Simulation summary

Au4ZnIn in Imma
functional: r²SCAN
free-carrier plasma energy without interband screening: 7.56 eV
minimum principal-axis bare plasma energy ħω_p,min: 7.14 eV
quasi-static Q_LSPR (−ε1/ε2) at 633 nm: 2.2
fraction of incident sunlight absorbed by an opaque specimen: 19 %
visible light transmittance of a 10 nm film: 35 %
hyperbolic window width: 0.00 eV

RhWTa2 in P4/mmm, #123
functional: r²SCAN
free-carrier plasma energy without interband screening: 5.02 eV
minimum principal-axis bare plasma energy ħω_p,min: 4.87 eV
energy of the lowest-lying plasmon: 22.69 eV
fraction of incident sunlight absorbed by an opaque specimen: 38 %
visible light transmittance of a 10 nm film: 13 %
hyperbolic window width: 0.00 eV

SrCo2In9 in P6/mmm
functional: r²SCAN
free-carrier plasma energy without interband screening: 3.01 eV
minimum principal-axis bare plasma energy ħω_p,min: 2.80 eV
energy of the lowest-lying plasmon: 11.83 eV
quasi-static Q_LSPR (−ε1/ε2) at 633 nm: 0.08
fraction of incident sunlight absorbed by an opaque specimen: 38 %
visible light transmittance of a 10 nm film: 14 %

Ga7ZnAg4 in P-3m1, #164
functional: r²SCAN
free-carrier plasma energy without interband screening: 7.50 eV
minimum principal-axis bare plasma energy ħω_p,min: 5.66 eV
energy of the lowest-lying plasmon: 12.17 eV
quasi-static Q_LSPR (−ε1/ε2) at 633 nm: 1.2
fraction of incident sunlight absorbed by an opaque specimen: 17 %
visible light transmittance of a 10 nm film: 15 %

BaMgAu4Zn2 in R-3m
functional: r²SCAN
free-carrier plasma energy without interband screening: 5.18 eV
minimum principal-axis bare plasma energy ħω_p,min: 3.10 eV
quasi-static Q_LSPR (−ε1/ε2) at 633 nm: 1.2
fraction of incident sunlight absorbed by an opaque specimen: 27 %
visible light transmittance of a 10 nm film: 35 %
hyperbolic window width: 0.00 eV

AlMo2TiC2 MAX phase
functional: r²SCAN
free-carrier plasma energy without interband screening: 3.36 eV
minimum principal-axis bare plasma energy ħω_p,min: 2.42 eV
energy of the lowest-lying plasmon: 23.73 eV
fraction of incident sunlight absorbed by an opaque specimen: 48 %
visible light transmittance of a 10 nm film: 28 %
hyperbolic window width: 0.00 eV

SrPdZnSn2 in P4/nmm
functional: r²SCAN
free-carrier plasma energy without interband screening: 4.95 eV
minimum principal-axis bare plasma energy ħω_p,min: 3.73 eV
energy of the lowest-lying plasmon: 11.99 eV
quasi-static Q_LSPR (−ε1/ε2) at 633 nm: 0.41
fraction of incident sunlight absorbed by an opaque specimen: 39 %
visible light transmittance of a 10 nm film: 38 %

MoNb in P4/nmm, #129
functional: r²SCAN
free-carrier plasma energy without interband screening: 8.03 eV
minimum principal-axis bare plasma energy ħω_p,min: 7.91 eV
energy of the lowest-lying plasmon: 11.07 eV
quasi-static Q_LSPR (−ε1/ε2) at 633 nm: 0.14
fraction of incident sunlight absorbed by an opaque specimen: 32 %
visible light transmittance of a 10 nm film: 15 %

AuSr3Ba in Pm-3m, #221
functional: r²SCAN
free-carrier plasma energy without interband screening: 2.38 eV
energy of the lowest-lying plasmon: 4.17 eV
width of the transparent region above the plasmon frequency: 0.15 eV
quasi-static Q_LSPR (−ε1/ε2) at 633 nm: 0.65
fraction of incident sunlight absorbed by an opaque specimen: 39 %
visible light transmittance of a 10 nm film: 50 %

Ga2InAuSr in Imm2, #44
functional: r²SCAN
free-carrier plasma energy without interband screening: 5.74 eV
minimum principal-axis bare plasma energy ħω_p,min: 5.54 eV
energy of the lowest-lying plasmon: 12.04 eV
quasi-static Q_LSPR (−ε1/ε2) at 633 nm: 0.38
fraction of incident sunlight absorbed by an opaque specimen: 37 %
visible light transmittance of a 10 nm film: 26 %

Al5CrSc in P4/mmm, #123
functional: r²SCAN
free-carrier plasma energy without interband screening: 3.47 eV
minimum principal-axis bare plasma energy ħω_p,min: 1.95 eV
energy of the lowest-lying plasmon: 15.76 eV
quasi-static Q_LSPR (−ε1/ε2) at 633 nm: 0.20
fraction of incident sunlight absorbed by an opaque specimen: 41 %
visible light transmittance of a 10 nm film: 21 %

MnFeAl2 in P4/mmm
functional: r²SCAN
free-carrier plasma energy without interband screening: 3.22 eV
energy of the lowest-lying plasmon: 17.70 eV
fraction of incident sunlight absorbed by an opaque specimen: 45 %
visible light transmittance of a 10 nm film: 22 %
hyperbolic window width: 0.00 eV
average interband ε₂ between 800 and 2500 nm: 34

RhMnZr2 in P4/mmm, #123
functional: r²SCAN
free-carrier plasma energy without interband screening: 5.48 eV
minimum principal-axis bare plasma energy ħω_p,min: 5.39 eV
energy of the lowest-lying plasmon: 12.19 eV
quasi-static Q_LSPR (−ε1/ε2) at 633 nm: 0.31
fraction of incident sunlight absorbed by an opaque specimen: 39 %
visible light transmittance of a 10 nm film: 28 %

ZrCaAs2 in R3m, #160
functional: r²SCAN
free-carrier plasma energy without interband screening: 2.10 eV
minimum principal-axis bare plasma energy ħω_p,min: 1.99 eV
energy of the lowest-lying plasmon: 16.43 eV
fraction of incident sunlight absorbed by an opaque specimen: 58 %
visible light transmittance of a 10 nm film: 53 %
hyperbolic window width: 0.00 eV

AlAu3 in Pmmn, #59
functional: r²SCAN
free-carrier plasma energy without interband screening: 7.62 eV
minimum principal-axis bare plasma energy ħω_p,min: 6.58 eV
energy of the lowest-lying plasmon: 13.92 eV
quasi-static Q_LSPR (−ε1/ε2) at 633 nm: 1.5
fraction of incident sunlight absorbed by an opaque specimen: 26 %
visible light transmittance of a 10 nm film: 38 %

InMg2Sr in P4/nmm, #129
functional: r²SCAN
free-carrier plasma energy without interband screening: 4.16 eV
minimum principal-axis bare plasma energy ħω_p,min: 1.72 eV
energy of the lowest-lying plasmon: 10.28 eV
quasi-static Q_LSPR (−ε1/ε2) at 633 nm: 0.50
fraction of incident sunlight absorbed by an opaque specimen: 32 %
visible light transmittance of a 10 nm film: 25 %

Cu4Mg8Ca in I4/mmm, #139
functional: r²SCAN
free-carrier plasma energy without interband screening: 5.29 eV
energy of the lowest-lying plasmon: 11.31 eV
quasi-static Q_LSPR (−ε1/ε2) at 633 nm: 1.6
fraction of incident sunlight absorbed by an opaque specimen: 19 %
visible light transmittance of a 10 nm film: 34 %
hyperbolic window width: 0.00 eV

NiSi2 (nickel disilicide) in Cmce, #64
functional: r²SCAN
free-carrier plasma energy without interband screening: 4.20 eV
minimum principal-axis bare plasma energy ħω_p,min: 3.32 eV
energy of the lowest-lying plasmon: 20.81 eV
fraction of incident sunlight absorbed by an opaque specimen: 45 %
visible light transmittance of a 10 nm film: 24 %
hyperbolic window width: 0.00 eV
measured: NiSi2 (Fm-3m): plasma energy = 4.6 eV

SnBa2CsS4 in Cmcm, #63
functional: r2SCAN+rVV10
free-carrier plasma energy without interband screening: 2.20 eV
minimum principal-axis bare plasma energy ħω_p,min: 0.03 eV
energy of the lowest-lying plasmon: 1.70 eV
interband absorption edge: 3.52 eV
width of the transparent region above the plasmon frequency: 1.82 eV
fraction of incident sunlight absorbed by an opaque specimen: 75 %

CrFe2Ni9 in P4/mmm
functional: r²SCAN
free-carrier plasma energy without interband screening: 4.12 eV
minimum principal-axis bare plasma energy ħω_p,min: 3.83 eV
energy of the lowest-lying plasmon: 11.49 eV
quasi-static Q_LSPR (−ε1/ε2) at 633 nm: 0.36
fraction of incident sunlight absorbed by an opaque specimen: 33 %
visible light transmittance of a 10 nm film: 14 %

Nb3Ni2 in I4/mmm
functional: r²SCAN
free-carrier plasma energy without interband screening: 4.93 eV
minimum principal-axis bare plasma energy ħω_p,min: 3.55 eV
energy of the lowest-lying plasmon: 11.28 eV
fraction of incident sunlight absorbed by an opaque specimen: 37 %
visible light transmittance of a 10 nm film: 14 %
hyperbolic window width: 0.00 eV

RhNiCa2Ge2 in P-4m2, #115
functional: r²SCAN
free-carrier plasma energy without interband screening: 3.76 eV
minimum principal-axis bare plasma energy ħω_p,min: 2.98 eV
energy of the lowest-lying plasmon: 14.37 eV
fraction of incident sunlight absorbed by an opaque specimen: 49 %
visible light transmittance of a 10 nm film: 33 %
hyperbolic window width: 0.00 eV

Ga2PdSrSi in Imm2, #44
functional: r²SCAN
free-carrier plasma energy without interband screening: 4.88 eV
minimum principal-axis bare plasma energy ħω_p,min: 4.62 eV
energy of the lowest-lying plasmon: 13.76 eV
fraction of incident sunlight absorbed by an opaque specimen: 46 %
visible light transmittance of a 10 nm film: 23 %
hyperbolic window width: 0.00 eV

ordered Mg0.5Zn0.5Zr in P4mm, #99
functional: r²SCAN
free-carrier plasma energy without interband screening: 3.75 eV
minimum principal-axis bare plasma energy ħω_p,min: 2.63 eV
energy of the lowest-lying plasmon: 14.74 eV
quasi-static Q_LSPR (−ε1/ε2) at 633 nm: 0.08
fraction of incident sunlight absorbed by an opaque specimen: 39 %
visible light transmittance of a 10 nm film: 21 %

Zn5TiMg4 in P4/mmm, #123
functional: r²SCAN
free-carrier plasma energy without interband screening: 5.54 eV
minimum principal-axis bare plasma energy ħω_p,min: 4.94 eV
energy of the lowest-lying plasmon: 12.82 eV
quasi-static Q_LSPR (−ε1/ε2) at 633 nm: 0.52
fraction of incident sunlight absorbed by an opaque specimen: 24 %
visible light transmittance of a 10 nm film: 14 %

Zn4YCa in Immm, #71
functional: r²SCAN
free-carrier plasma energy without interband screening: 4.74 eV
minimum principal-axis bare plasma energy ħω_p,min: 4.30 eV
energy of the lowest-lying plasmon: 12.44 eV
quasi-static Q_LSPR (−ε1/ε2) at 633 nm: 1.2
fraction of incident sunlight absorbed by an opaque specimen: 29 %
visible light transmittance of a 10 nm film: 43 %

GaIrMg in P-6m2, #187
functional: r²SCAN
free-carrier plasma energy without interband screening: 6.52 eV
minimum principal-axis bare plasma energy ħω_p,min: 3.79 eV
energy of the lowest-lying plasmon: 15.87 eV
fraction of incident sunlight absorbed by an opaque specimen: 43 %
visible light transmittance of a 10 nm film: 27 %
hyperbolic window width: 0.17 eV

PdSrSi3 in I4mm, #107
functional: r²SCAN
free-carrier plasma energy without interband screening: 5.25 eV
minimum principal-axis bare plasma energy ħω_p,min: 3.98 eV
energy of the lowest-lying plasmon: 15.60 eV
fraction of incident sunlight absorbed by an opaque specimen: 41 %
visible light transmittance of a 10 nm film: 35 %
hyperbolic window width: 0.00 eV

Ga3CuRh4 in Pmmm, #47
functional: r²SCAN
free-carrier plasma energy without interband screening: 4.33 eV
minimum principal-axis bare plasma energy ħω_p,min: 4.15 eV
energy of the lowest-lying plasmon: 19.05 eV
fraction of incident sunlight absorbed by an opaque specimen: 44 %
visible light transmittance of a 10 nm film: 25 %
hyperbolic window width: 0.00 eV

Sc6Sn2BiTe3 in C2/m
functional: r2SCAN+rVV10
free-carrier plasma energy without interband screening: 3.03 eV
minimum principal-axis bare plasma energy ħω_p,min: 2.95 eV
energy of the lowest-lying plasmon: 15.76 eV
fraction of incident sunlight absorbed by an opaque specimen: 57 %
visible light transmittance of a 10 nm film: 34 %
hyperbolic window width: 0.00 eV

ZnZr5Sb3 in P63/mcm, #193
functional: r²SCAN
free-carrier plasma energy without interband screening: 2.57 eV
minimum principal-axis bare plasma energy ħω_p,min: 2.41 eV
energy of the lowest-lying plasmon: 17.78 eV
fraction of incident sunlight absorbed by an opaque specimen: 45 %
visible light transmittance of a 10 nm film: 26 %
hyperbolic window width: 0.00 eV

Ni8SiB2 in C2/m, #12
functional: r²SCAN
free-carrier plasma energy without interband screening: 3.62 eV
minimum principal-axis bare plasma energy ħω_p,min: 3.39 eV
energy of the lowest-lying plasmon: 16.51 eV
quasi-static Q_LSPR (−ε1/ε2) at 633 nm: 0.44
fraction of incident sunlight absorbed by an opaque specimen: 36 %
visible light transmittance of a 10 nm film: 28 %